{"compound": "Ta2Mo3", "space_group": "#123", "method": "r²SCAN+SOC", "remark": "doubtful: it includes the strain energy of another functional's geometry", "ΔEf [eV/atom]": -0.18}
{"compound": "Pb4Sn4Se5STe2", "space_group": "#42", "method": "AM05", "remark": "doubtful: it includes the strain energy of another functional's geometry", "ΔEf [eV/atom]": -0.47}
{"compound": "PdAu12In6", "space_group": "R-3", "method": "r2SCAN meta-GGA", "ΔEf [eV/atom]": -0.16}
{"compound": "TaFeAs", "space_group": "#189", "method": "DFT (PBEsol)", "ΔEf [eV/atom]": -0.41}
{"compound": "TaPt", "space_group": "#123", "method": "optB86b-vdW", "remark": "doubtful: it includes the strain energy of another functional's geometry", "ΔEf [eV/atom]": -0.65}
{"compound": "CSn2Pb", "space_group": "#31", "method": "PET-OMat-S (machine-learned potential)", "ΔEf [eV/atom]": 0.65}
{"compound": "Zr2Co3Al", "space_group": "#194", "method": "r2SCAN meta-GGA", "ΔEf [eV/atom]": -0.35}
{"compound": "Nb2CoRh", "space_group": "C2/m", "method": "HSE06 hybrid DFT", "remark": "doubtful: it includes the strain energy of another functional's geometry", "ΔEf [eV/atom]": -0.10}
{"compound": "W2CoNi2Si4", "space_group": "Imm2", "method": "LAK", "remark": "doubtful: it includes the strain energy of another functional's geometry", "ΔEf [eV/atom]": 0.15}
{"compound": "Mg2Cd2S3Se", "space_group": "#123", "method": "r2SCAN meta-GGA", "ΔEf [eV/atom]": -1.14}
{"compound": "Ba2LiAg3In3Ge", "space_group": "#115", "method": "r2SCAN meta-GGA", "ΔEf [eV/atom]": -0.32}
{"compound": "RaPtBr2Cl4", "space_group": "#5", "method": "r2SCAN meta-GGA", "ΔEf [eV/atom]": -1.40}
{"compound": "Sn2OFBr", "space_group": "#67", "method": "HSE06 hybrid DFT", "ΔEf [eV/atom]": -1.41}
{"compound": "CdGeTeO6", "space_group": "#149", "method": "DFT (PBEsol)", "ΔEf [eV/atom]": -1.35}
{"compound": "Fe6Ga4Si3Ge5", "space_group": "#38", "method": "DFT-LDA", "remark": "doubtful: it includes the strain energy of another functional's geometry", "ΔEf [eV/atom]": -0.30}
{"compound": "MgPd6Zn5", "space_group": "Cmmm", "method": "vdW-DF3-opt1", "remark": "doubtful: it includes the strain energy of another functional's geometry", "ΔEf [eV/atom]": -0.61}
{"compound": "Ba2VS4", "space_group": "#139", "method": "MACE-MPA-0 (machine-learned potential)", "ΔEf [eV/atom]": -1.55}
{"compound": "MnCo2Ni5", "space_group": "Fmm2", "method": "DFT (PBEsol)", "ΔEf [eV/atom]": -0.01}
{"compound": "RbAuS2", "space_group": "#127", "method": "rev-vdW-DF2", "remark": "doubtful: it includes the strain energy of another functional's geometry", "ΔEf [eV/atom]": -0.67}
{"compound": "In2Ga2TeSe2S", "space_group": "Pm", "method": "HSE06+D3(BJ)", "remark": "doubtful: it includes the strain energy of another functional's geometry", "ΔEf [eV/atom]": -0.56}
{"compound": "Ta4GaAlC2", "space_group": "#187", "method": "r²SCAN+D3(BJ)-ATM", "ΔEf [eV/atom]": -0.62}
{"compound": "Ti3Ni2AgAl15", "space_group": "#8", "method": "DFT-LDA", "remark": "doubtful: it includes the strain energy of another functional's geometry", "ΔEf [eV/atom]": -0.16}
{"compound": "Hf4ZrCu", "space_group": "P4/mmm", "method": "DFT (PBEsol)", "ΔEf [eV/atom]": -0.05}
{"compound": "TaRh2", "space_group": "#63", "method": "r²SCAN+SOC", "remark": "doubtful: it includes the strain energy of another functional's geometry", "ΔEf [eV/atom]": -0.58}
{"compound": "SrMgZnGa2", "space_group": "#119", "method": "optB88-vdW", "remark": "doubtful: it includes the strain energy of another functional's geometry", "ΔEf [eV/atom]": -0.42}
{"compound": "Ta3Nb2Ge", "space_group": "Cmmm", "method": "OFR2", "remark": "doubtful: it includes the strain energy of another functional's geometry", "ΔEf [eV/atom]": -0.12}
{"compound": "Ag2CdP2S6", "space_group": "#15", "system": "2D sheet, layer number N = 1", "method": "DFT-LDA", "remark": "doubtful: it includes the strain energy of another functional's geometry", "ΔEf [eV/atom]": -0.32}
{"compound": "La4Ti3O12", "space_group": "#148", "method": "DFT (PBEsol)", "ΔEf [eV/atom]": -3.48}
{"compound": "Co3PdZr2Si4", "space_group": "#21", "method": "DFT (PBEsol)", "ΔEf [eV/atom]": -0.86}
{"compound": "Ag2GeO3", "space_group": "#36", "method": "MACE-MPA-0 (machine-learned potential)", "ΔEf [eV/atom]": -0.97}
{"compound": "Na2UO4", "space_group": "Pbam", "experiment": "formation enthalpy -1890 kJ/mol (298.15 K, solution calorimetry)", "method": "DFT (PBEsol)", "ΔEf [eV/atom]": -2.62}
{"compound": "K2Rb3AuO2Te", "space_group": "Pmm2", "method": "r2SCAN meta-GGA", "ΔEf [eV/atom]": -1.18}